Computed values

Task: estimate the r2SCAN+rVV10 result for NbWS5 (space group Pm).
Answer: mean atomic volume 19 Å³ per atom

Task: estimate the r2SCAN+U+rVV10 result for Cs₃NiCl₅ (space group I4/mcm).
Answer: density ρ 3.52 g/cc

Q: What does r2SCAN+rVV10 give for Mg₂CdSeS₂ (space group Cmc2₁)?
A: The total magnetic moment per atom is 0.0 μ_B/atom.

Task: estimate the a learned potential, quasi-harmonic to first order, on a structure that the potential relaxed and DFT didn't result for KSrGeNbO₆ (space group F-43m).
Answer: thermal expansion coefficient along the c axis at 300 K from a machine-learned potential 7.4 ppm/°C

Q: What does r2SCAN meta-GGA give for Be₇Ni₈Cr₁₄Sn₂O₄₀ (space group Pm)?
A: The mean atomic volume is 10 Å³ per atom.

Q: What does r2SCAN meta-GGA give for the Ti₂VGa (111) surface (space group P4/mmm)?
A: The work function φ is 4.4 eV.

Q: What does r2SCAN meta-GGA give for K3Mn4Ta3O17 (space group P3m1)?
A: The G-modulus is 120 GPa and the elastic modulus (E) is 297 GPa.

Task: estimate the r2SCAN meta-GGA result for NaPdZn (space group P4₁22).
Answer: density ρ 6.20 g/cc, cohesive energy 2.55 eV/atom and density of states at the Fermi level 0.30 per eV per atom

Task: estimate the r2SCAN+rVV10 result for Ti3CTe (space group I4/mcm).
Answer: mean atomic volume 15 Å³ per atom

Task: estimate the r2SCAN meta-GGA result for YNbO₃ (space group I4/mmm).
Answer: computed energy gap 0.0 eV

Task: estimate the r2SCAN+rVV10 result for Hg₃As₄O₁₂Br₂ (space group P-1).
Answer: ΔEf -1.1 eV/atom

Task: estimate the r2SCAN+DMFT at 600 K with a fixed double counting result for ZrNbMoMn3 (space group P63mc) (double counting: fixed, bands: r2scan, kelvin: 600).
Answer: DMFT magnetic-ion character of the band-edge states (lesser of the two edge values, 0 if there is no gap or a broad band defines it) 0.00 %

Q: What does r2SCAN meta-GGA give for Zr₃CoZn (space group P4/mmm)?
A: The ΔEf is -0.2 eV/atom.

Task: estimate the r2SCAN+U+rVV10 result for Pb2Cu9O8 (space group P-1).
Answer: density ρ 6.81 g/cc and density of states at the Fermi level 0.129 per eV per atom

Task: estimate the r2SCAN+rVV10 result for K₃NbTe₄ (space group I-43m).
Answer: mean atomic volume 38 Å³ per atom

Task: estimate the r2SCAN meta-GGA result for Be₆BO₆N (space group R3m).
Answer: total magnetic moment per atom 0.0 μ_B/atom

Q: What does r2SCAN meta-GGA give for Y₉C (space group P6₃/mcm)?
A: The density ρ is 4.36 g/cc, the formation energy with respect to competing phases is 40 meV atom⁻¹, the cohesive energy is 4.56 eV/atom and the density of states at the Fermi level is 0.53 per eV per atom.

Task: estimate the r2SCAN meta-GGA result for full-Heusler Ru₂VSi.
Answer: density ρ 9.11 g/cc, formation energy with respect to competing phases -76 meV atom⁻¹, cohesive energy 6.13 eV/atom and density of states at the Fermi level 0.51 per eV per atom

Q: What does r2SCAN meta-GGA give for Mn₂PdGa (space group P4/nmm)?
A: The mean atomic volume is 15 Å³ per atom.

Q: What does r2SCAN meta-GGA give for copper zinc germanium sulfide (space group P-42m)?
A: The compression modulus is 83 GPa.

Task: estimate the r2SCAN meta-GGA result for Sr₃La₂Sb₄ (space group P2₁2₁2₁).
Answer: ΔEf -1.4 eV/atom

Q: What does HSE06 hybrid DFT give for DyVO4 (space group Cmc21) (remark: 4f levels left out)?
A: The computed direct gap Eg^dir is 3.69 eV.
Experiment gives DyVO4 (I41/amd) a band gap of 3.65 eV (powder, diffuse reflectance).

Task: estimate the r2SCAN meta-GGA result for CoGaAl₂ (space group P4₂/mnm).
Answer: density ρ 5.04 g/cc, formation energy with respect to competing phases 25 meV atom⁻¹, cohesive energy 3.99 eV/atom and density of states at the Fermi level 0.21 per eV per atom

Task: estimate the r2SCAN+U result for CoPd2F6 (space group P42/mnm).
Answer: maximal altermagnetic spin-splitting energy 0.21 eV, mean altermagnetic band splitting 0.038 eV and energy gain of the most stable altermagnetic configuration over the lowest non-altermagnetic one 8.7 meV per magnetic atom